First-principles data

copper aluminum dioxide (CuAlO₂) (space group P4/mmm, No. 123), at 12 GPa by DFT (PBE) -> density of states N(E) averaged over approximately E_F ± 0.2 eV 0.261 states/eV per atom, ⟨v_F⟩ 1.915 10⁵ m/s
SnGe3 (space group P3m1), +1.5% biaxial strain in the (11-20) plane by r²SCAN+D3(BJ) -> density of states N(E) averaged over approximately E_F ± 0.2 eV 0.050 states/eV per atom
Ag₃CuNi₂Sn₂ (space group P4̄m2, No. 115), -1.6% biaxial strain in the (001) plane by DFT (PBEsol) -> density of states N(E) averaged over approximately E_F ± 0.2 eV 0.451 states/eV per atom, E(ε) − E(0) 2.204 meV/atom, avg. in-plane stress (+ = tension) -1.277 GPa
C₂NbSi (space group P6₃mc, No. 186) by DFT (LDA) -> density of states N(E) averaged over approximately E_F ± 0.2 eV 0.411 states/eV per atom
NbS₂Te₂W (space group P6̄m2, No. 187) by DFT (LDA) -> density of states N(E) averaged over approximately E_F ± 0.2 eV 0.664 states/eV per atom
N₃TaZr₂ (space group I4/mmm, No. 139), +4.5% uniaxial strain along [100], other dimensions held by DFT (PBEsol) -> density of states N(E) averaged over approximately E_F ± 0.2 eV 0.386 states/eV per atom, uniaxial stress (+ tensile, − compressive) 18.73 GPa
NTiW (space group Cm, No. 8), -0.75% biaxial strain in the (001) plane by DFT (PBEsol) -> density of states N(E) averaged over approximately E_F ± 0.2 eV 0.363 states/eV per atom, E(ε) − E(0) 2.090 meV/atom, avg. in-plane stress (+ = tension) -3.704 GPa
MoNaO₂ (space group R3̄m, No. 166), -0.75% biaxial strain in the (11-20) plane by DFT (PBEsol) -> density of states N(E) averaged over approximately E_F ± 0.2 eV 0.260 states/eV per atom, ⟨v_F⟩ 6.392 10⁵ m/s, E(ε) − E(0) 1.351 meV/atom, avg. in-plane stress (+ = tension) -2.605 GPa
MnP-type nickel monosilicide, -2.4% biaxial strain in the (010) plane by DFT (PBEsol) -> density of states N(E) averaged over approximately E_F ± 0.2 eV 0.239 states/eV per atom, avg. in-plane stress (+ = tension) -4.042 GPa
InLi₃ (space group I4/mmm, No. 139), at 6 GPa by DFT (PBE) -> density of states N(E) averaged over approximately E_F ± 0.2 eV 0.349 states/eV per atom, ⟨v_F⟩ 9.162 10⁵ m/s
GeMoSi (space group I4mm, No. 107), +2.4% biaxial strain in the (001) plane, other dimensions held by RPBE (remark: doubtful: the average over energy may be far from the value at the Fermi level itself, and can even change the other way) -> density of states N(E) averaged over approximately E_F ± 0.2 eV 0.148 states/eV per atom
AlCuMnZn (space group P4mm, No. 99), at 8 GPa by RPBE -> density of states N(E) averaged over approximately E_F ± 0.2 eV 0.423 states/eV per atom, ⟨v_F⟩ 4.501 10⁵ m/s, near-E_F spin polarization -25.47 %, largest on-site spin moment 2.428 μB
platinum monosilicide (PtSi) (space group P6₃mc, No. 186) by DFT (PBE) -> density of states N(E) averaged over approximately E_F ± 0.2 eV 0.328 states/eV per atom, ⟨v_F⟩ 9.257 10⁵ m/s
δ′-Al₃Li (space group Pm3̄m, No. 221), +2.25% shear strain between [001] and [110] by DFT (PBE) -> density of states N(E) averaged over approximately E_F ± 0.2 eV 0.319 states/eV per atom, ⟨v_F⟩ 11.85 10⁵ m/s, E(ε) − E(0) 0.908 meV/atom, shear stress σ_s 0.890 GPa
Ru (space group Fm-3m) by DFT (PBE) -> density of states N(E) averaged over approximately E_F ± 0.2 eV 1.050 states/eV per atom, ⟨v_F⟩ 6.962 10⁵ m/s, Hill-averaged shear modulus G_H 191.4 GPa, VRH-averaged elastic modulus E 478.6 GPa, elastic tensor component C11 488.2 GPa, elastic tensor component C12 235.0 GPa; vs experimental value: Ru (hcp, P63/mmc): shear modulus = 173 GPa, Young's modulus = 414 GPa (293 K, static)
CCrN₂Ti₂ (space group P3̄m1, No. 164) by DFT (PBE) -> density of states N(E) averaged over approximately E_F ± 0.2 eV 0.300 states/eV per atom, near-E_F spin polarization -13.11 %, largest on-site spin moment 2.408 μB, direction-averaged Drude plasma frequency 4.491 eV, basal-plane Drude plasma energy ħω_p 4.698 eV, free-carrier plasma energy in the c direction 4.046 eV
Cu₃MoTi₂ (space group P3m1, No. 156) by DFT (LDA) -> density of states N(E) averaged over approximately E_F ± 0.2 eV 0.953 states/eV per atom
Mn₂NdSi₂ (space group I4/mmm, No. 139), +0.75% uniaxial strain along [110] by DFT (PBEsol) -> density of states N(E) averaged over approximately E_F ± 0.2 eV 1.564 states/eV per atom, near-E_F spin polarization 54.57 %, largest on-site spin moment 2.860 μB, E(ε) − E(0) 0.476 meV/atom, uniaxial stress (+ tensile, − compressive) 1.515 GPa; vs experimental value: unstrained Mn2NdSi2 (I4/mmm): ordered moment = 2.83 μB (for Nd, 1.6 K, neutron diffraction)
TaRu (space group P4/mmm) by WC -> density of states N(E) averaged over approximately E_F ± 0.2 eV 0.996 states/eV per atom, ⟨v_F⟩ 4.927 10⁵ m/s
PdPt3SiGe3 (space group Pm) by DFT (r2SCAN) -> density of states N(E) averaged over approximately E_F ± 0.2 eV 0.230 states/eV per atom
Cu₃Se₂ (space group P4mm, No. 99), on the lattice of Cu3Te2 by DFT (r2SCAN) -> density of states N(E) averaged over approximately E_F ± 0.2 eV 0.652 states/eV per atom
AgCuSc₂ (space group P4mm, No. 99), on the lattice of Ti2AgCu by DFT (LDA) -> density of states N(E) averaged over approximately E_F ± 0.2 eV 0.910 states/eV per atom, ⟨v_F⟩ 1.703 10⁵ m/s
Hf₃N₄Ti (space group R3̄m, No. 166), +2.4% biaxial strain in the (10-10) plane, other dimensions held by PW91 -> density of states N(E) averaged over approximately E_F ± 0.2 eV 0.352 states/eV per atom
MoS₂Se₂Ta (space group P6̄m2, No. 187) by DFT (LDA) (remark: doubtful: the average over energy may be far from the value at the Fermi level itself, and can even change the other way) -> density of states N(E) averaged over approximately E_F ± 0.2 eV 0.455 states/eV per atom
GeSi₂Ti₃V₃ (space group P6̄, No. 174), on the lattice of Ti3Co3GeSi2 by DFT (LDA) -> density of states N(E) averaged over approximately E_F ± 0.2 eV 0.883 states/eV per atom
TaVN2 (space group P3m1), -1% biaxial strain in the (0001) plane by DFT (PBE) -> density of states N(E) averaged over approximately E_F ± 0.2 eV 0.391 states/eV per atom, ⟨v_F⟩ 2.469 10⁵ m/s, E(ε) − E(0) 2.327 meV/atom, avg. in-plane stress (+ = tension) -3.235 GPa
Ag₃Cu₂In (space group P6̄m2, No. 187) by SCAN (remark: doubtful) -> density of states N(E) averaged over approximately E_F ± 0.2 eV 0.237 states/eV per atom
tetragonal tungsten silicide, -1.6% biaxial strain in the (001) plane by DFT (PBE) -> density of states N(E) averaged over approximately E_F ± 0.2 eV 0.098 states/eV per atom, E(ε) − E(0) 11.48 meV/atom, avg. in-plane stress (+ = tension) -8.594 GPa
CaLi₂ (space group Fd3̄m, No. 227) by DFT (r2SCAN) -> density of states N(E) averaged over approximately E_F ± 0.2 eV 0.750 states/eV per atom
TiPdSi2 (space group P21/m) by DFT (PBE) -> density of states N(E) averaged over approximately E_F ± 0.2 eV 0.330 states/eV per atom
AlCZr₂ MAX phase, +1% uniaxial strain along [0001] by DFT (PBEsol) -> density of states N(E) averaged over approximately E_F ± 0.2 eV 0.339 states/eV per atom, E(ε) − E(0) 1.038 meV/atom, uniaxial stress (+ tensile, − compressive) 2.052 GPa
CGaIn₂W₂ (space group Amm2, No. 38) by DFT (PBEsol) -> density of states N(E) averaged over approximately E_F ± 0.2 eV 0.505 states/eV per atom